When Pb2LaNbO6 (Pmm2) is calculated with WC (remark: doubtful: it includes the strain energy of another functional's geometry), the heat of formation is -2.34 eV atom⁻¹. We ran PBE on HfZrNi6 (P-6m2) and found that its heat of formation is -0.49 eV atom⁻¹. When perovskite KTaO3 (-3.6% (001) biaxial strain) is calculated with GW (G₀W₀@LDA), the calculated Eg (direct) is 4.382 eV. In experiments on unstrained KTaO3 (Pm-3m), the smallest direct gap is 4.15 eV (295 K, spectroscopic ellipsometry). We ran PBE+D3 on La5N4Sb (C2/m) and found that its volume is 22.4 Å³/atom. We ran GFN1-xTB (tight binding) on AlB7P8 (P-6m2) (at a pressure of 3 GPa) (remark: doubtful: the gap is so narrow that the bands may be crossed or inverted) and found that its calculated Eg (direct) is 0.267 eV. We ran r2SCAN+rVV10 on trigonal Se (P3121) and found that its lowest zone-centre optic mode frequency (negative when imaginary) is 109.7 cm^-1. We ran PBEsol on HfNbCN (P4/mmm) and found that its bulk modulus B is 297 GPa. We ran PBEsol on SnSiO4 (F-43m) (remark: doubtful: it includes the strain energy of another functional's geometry) and found that its heat of formation is -1.98 eV atom⁻¹. We ran PBEsol on B2 CoGa and found that its volume is 11.4 Å³/atom. As measured, it has a volume of 11.92 Å³/atom (diffraction). When Ge6SnSe7 (I4/mmm) is calculated with PBE, the heat of formation is -0.23 eV atom⁻¹. We ran HSE06@PBE on a sheet of PtS2 (both in-plane lattice constants changed by +4.8%) and found that its electron affinity (EA) is 4.70 eV. We ran PET-OMat-S (machine-learned potential) on HfNi12Ga3 (P4/mmm) (+2% biaxial strain in the (001) plane, other dimensions held) and found that its E(ε) − E(0) is 10.77 meV per atom and its avg. in-plane stress (+ = tension) is 6.995 GPa.